As measured, Ga2AlN3 (alloy, P63mc) has a band gap of 4.09 eV (film, photoluminescence peak). Ga2AlN3 in P3m1 (at 6 GPa) was studied in GLLB-SC, where its calculated E_gap equals 3.86 eV.
Within HSE06, InAgSi2O6 in I-42m is found to have a calculated E_gap of 1.83 eV.
Within HSE03, Cu2InAlO4 in P-3m1 is found to have a calculated E_gap of 1.80 eV.
ScYAlN3 in P3m1 was studied in PBE0, where its calculated E_gap equals 2.09 eV.
TiSn2S4Se2 in P3m1 was studied in optB86b-vdW (remark: doubtful: the gap is so narrow that the bands may be crossed or inverted), where its calculated E_gap equals 0.11 eV.
In2GaAlO6 in R3 (-4.5% biaxial strain in the (0001) plane, other dimensions held) was studied in HSE06@PBE, where its calculated E_gap equals 4.41 eV.
Lu2InGaSe6 in P-6m2 (external pressure of 3 GPa) was studied in PBE+D3, where its calculated E_gap equals 0.00 eV.
Within LAK, MgMnGe in P4/nmm is found to have a calculated E_gap of 0.00 eV.